{"compound": "Co1 Ni1 Ru1 Si6", "space_group": "P3m1", "system": "+2% biaxial strain in the (0001) plane", "method": "DFT-PBEsol", "cell volume per atom [Å³ per atom]": 13.7}
{"compound": "Ba1 Ca1 Mg4 P4", "space_group": "P2/m", "system": "+1% biaxial strain in the (100) plane", "method": "DFT-r2SCAN", "cell volume per atom [Å³ per atom]": 23.7}
{"compound": "S1 Se1 Te2 Zn4", "space_group": "P-42m", "method": "PET-OMat-S (machine-learned potential)", "cell volume per atom [Å³ per atom]": 25.6}
{"compound": "rock-salt GeS", "space_group": "Fm-3m", "system": "at 10 GPa", "method": "PET-OMAD-S (machine-learned potential)", "cell volume per atom [Å³ per atom]": 17.0, "experimental value": "GeS (Pnma) at ambient pressure: volume = 20.48 Å³/atom (diffraction)"}
{"compound": "barium manganite", "space_group": "P63mc", "system": "-0.75% biaxial strain in the (0001) plane", "method": "DFT-PBEsol", "cell volume per atom [Å³ per atom]": 13.2, "experimental value": "unstrained BaMnO3 (P63/mmc): volume = 13.03 Å³/atom (diffraction)"}
{"compound": "O6 Pb1 Sr1 Ta2", "space_group": "P4/mmm", "method": "MACE-MPA-0 (machine-learned potential)", "cell volume per atom [Å³ per atom]": 13.5}
{"compound": "Hf3 Si5 Ti2 Zr2", "space_group": "C2", "method": "DFT-PBEsol", "cell volume per atom [Å³ per atom]": 17.2}
{"compound": "In1 N7 Sc6", "space_group": "R-3m", "system": "-1.5% biaxial strain in the (0001) plane", "method": "DFT-PBEsol", "cell volume per atom [Å³ per atom]": 11.1}
{"compound": "ordered RuGe0.25Si0.75", "space_group": "R3", "method": "DFT-PBE", "cell volume per atom [Å³ per atom]": 13.6}
{"compound": "ordered In0.125Ga0.875Se", "space_group": "P3m1", "system": "-4.5% biaxial strain in the (0001) plane", "method": "MACE-MPA-0+D3(BJ) (machine-learned potential)", "cell volume per atom [Å³ per atom]": 23.6}
{"compound": "ordered Mo0.25W0.75S2", "space_group": "Imm2", "method": "PBE+D3(BJ)", "cell volume per atom [Å³ per atom]": 17.4}
{"compound": "Ba2 O6 Ti1 Zr1", "space_group": "P4/mmm", "system": "-2.25% biaxial strain in the (001) plane", "method": "DFT-PBE", "cell volume per atom [Å³ per atom]": 13.6}
{"compound": "CuIn4", "space_group": "C2/m", "system": "at 3 GPa", "method": "PET-MAD-S 1.6 (machine-learned potential)", "cell volume per atom [Å³ per atom]": 21.4}
{"compound": "MoAg", "space_group": "Cmmm", "method": "DFT-PBE", "cell volume per atom [Å³ per atom]": 16.4}
{"compound": "F9 Fe1 Na1 Zn3", "space_group": "P-6c2", "method": "PBE+U", "cell volume per atom [Å³ per atom]": 14.7}
{"compound": "cubic potassium tantalate", "system": "at 4 GPa", "method": "PET-OMat-S (machine-learned potential)", "cell volume per atom [Å³ per atom]": 12.8, "experimental value": "KTaO3 (Pm-3m) at ambient pressure: volume = 12.69 Å³/atom (298 K, diffraction)"}
{"compound": "As8 B1 Ga7", "space_group": "Pm", "method": "DFT-PBEsol", "cell volume per atom [Å³ per atom]": 21.3}
{"compound": "S3 Se1 Te2 Zn6", "space_group": "P31m", "method": "revPBE+D3", "cell volume per atom [Å³ per atom]": 22.6}
{"compound": "Cs4ClBr3", "space_group": "Cmmm", "system": "-1.5% biaxial strain in the (001) plane", "method": "PET-MAD-S 1.6 (machine-learned potential)", "cell volume per atom [Å³ per atom]": 38.2}
{"compound": "SiO2", "space_group": "Fd-3m", "system": "+2.4% uniaxial strain along [001]", "method": "DFT-r2SCAN", "cell volume per atom [Å³ per atom]": 17.0, "experimental value": "unstrained SiO2 (Fd-3m): volume = 15.04 Å³/atom (diffraction)"}
{"compound": "Cu2InGaO4", "space_group": "P-3m1", "method": "PBE+U", "cell volume per atom [Å³ per atom]": 12.9}
{"compound": "Al5 Ta1", "space_group": "P6322", "method": "DFT-PBEsol", "cell volume per atom [Å³ per atom]": 16.0}
{"compound": "potassium thioantimonate", "space_group": "R3c", "method": "PET-OMAD-S+D3(BJ) (machine-learned potential)", "cell volume per atom [Å³ per atom]": 26.1, "experimental value": "K3SbS4 (Cmc21): volume = 29.12 Å³/atom (diffraction)"}
{"compound": "B1 N2 Sc1", "space_group": "C2/m", "system": "-1.2% biaxial strain in the (001) plane", "method": "SevenNet-l3i5 (machine-learned potential)", "cell volume per atom [Å³ per atom]": 9.5}
{"compound": "Al2 Cu1 Pt1", "space_group": "P-3m1", "method": "EAM (force field)", "cell volume per atom [Å³ per atom]": 16.7}
{"compound": "ZrNb2N3", "space_group": "Immm", "method": "BLYP", "cell volume per atom [Å³ per atom]": 11.8}
{"compound": "ordered Ge2.5Si0.5N4", "space_group": "F-43m", "method": "PET-MAD-S 1.6 (machine-learned potential)", "cell volume per atom [Å³ per atom]": 9.6}
{"compound": "Mo1 O6 Re1", "space_group": "P4212", "system": "-2% biaxial strain in the (100) plane", "method": "PET-OMat-S (machine-learned potential)", "cell volume per atom [Å³ per atom]": 13.5}
{"compound": "Al1 In4 P2 Sb3", "space_group": "R3m", "method": "PET-MAD-S 1.6 (machine-learned potential)", "cell volume per atom [Å³ per atom]": 30.0}
{"compound": "Cu1 Ga1 O8 W2", "space_group": "P2", "method": "DFT-PBEsol", "cell volume per atom [Å³ per atom]": 10.7}
{"compound": "Nb1 Ni1 Si4", "space_group": "Amm2", "system": "at 4 GPa", "method": "DFT-PBE", "cell volume per atom [Å³ per atom]": 13.4}
{"compound": "S8 Ti5", "space_group": "C2/m", "method": "DFT-r2SCAN", "cell volume per atom [Å³ per atom]": 18.1}